| Formula | Space group | Case | Theory | Remark | Computed band-gap energy [eV] | experimental value |
|---|---|---|---|---|---|---|
| orthorhombic ordered GaI<sub>0.5</sub>Br<sub>0.5</sub> | Amm2, No. 38 | - | G0W0 with spin-orbit coupling | - | 2.16 | - |
| tetragonal Lu<sub>2</sub>YCu | P4/mmm, No. 123 | - | DFT-PBEsol | - | 0.00 | - |
| monoclinic Be(OH)F | Cc, No. 9 | - | DFT-r2SCAN | - | 7.10 | - |
| NdAl3(BO3)4 | R32 | - | DD-r2SCANH | 4f levels left out | 8.97 | - |
| ScRhTe | F-43m | - | DFT-HSE06 | - | 1.01 | - |
| orthorhombic KBr<sub>3</sub> | Pnnm, No. 58 | - | G0W0 with spin-orbit coupling | - | 4.59 | - |
| hexagonal PbClF | P-6m2, No. 187 | - | DFT-HSE06 | - | 3.97 | PbClF (P4/nmm): band gap = 5.2 eV (single crystal, reflection spectroscopy) |
| rhombohedral Ti<sub>2</sub>Ta<sub>3</sub> | R-3m, No. 166 | - | r2SCAN+rVV10 | - | 0.00 | - |
| tetragonal VMoH<sub>4</sub> | P4/mmm, No. 123 | spin-unpolarized | DFT-r2SCAN | - | 0.00 | - |
| orthorhombic CuC<sub>4</sub>N<sub>3</sub> | Ima2, No. 46 | - | DFT-HSE06 | - | 4.01 | - |
| monoclinic NaHoTi<sub>2</sub>O<sub>6</sub> | P2<sub>1</sub>/m, No. 11 | - | DFT-HSE06 | 4f levels left out | 3.87 | - |
| Cu2Te | P-3m1 | - | DFT-HSE06 | - | 0.00 | Cu2Te (phase not stated): optical gap = 1.08 eV |
| SrZnO2 | Cmcm | - | DFT-HSE06 | - | 2.66 | SrZnO2 (Pnma): band gap = 3.95 eV (nanostructure, optical absorption edge) |
| CsBr2F | P4/mmm | - | optB86b-vdW | - | 1.65 | - |
| cubic LuScIr<sub>2</sub> | Fm-3m, No. 225 | - | DFT-r2SCAN | - | 0.00 | - |
| tetragonal BaMgTe<sub>2</sub> | I4/mcm, No. 140 | - | r2SCAN+rVV10 | - | 1.57 | - |
| monoclinic HBO<sub>2</sub> | P2<sub>1</sub>, No. 4 | - | DFT-HSE06 | - | 9.29 | - |
| tetragonal Na<sub>3</sub>VS<sub>4</sub> | P-42<sub>1</sub>c, No. 114 | - | r2SCAN+rVV10 | - | 1.27 | - |
| monoclinic La<sub>4</sub>Bi<sub>2</sub>O<sub>6</sub>(SO<sub>4</sub>)Se<sub>2</sub> | Pc, No. 7 | - | DFT-HSE06 | - | 1.24 | - |
| hexagonal Cs<sub>2</sub>KBi | P6<sub>3</sub>/mmc, No. 194 | - | r2SCAN+rVV10 | - | 0.31 | - |
| NaLi2AlAs2 | I-42d | - | DD-r2SCANH with spin-orbit coupling | - | 2.39 | - |
| CsTiF5 | P4/m | - | DFT-HSE06 | - | 6.39 | - |
| triclinic Hg<sub>7</sub>Sb<sub>2</sub>OF<sub>14</sub> | P1, No. 1 | - | DFT-HSE06 | - | 2.86 | - |
| Zn2TiO4 | Cc | - | DFT-HSE06 | - | 3.54 | Zn2TiO4 (cubic inverse spinel, Fd-3m): optical gap = 3.44 eV (direct Tauc plot, phase assigned within multiphase powder, diffuse reflectance Tauc plot) |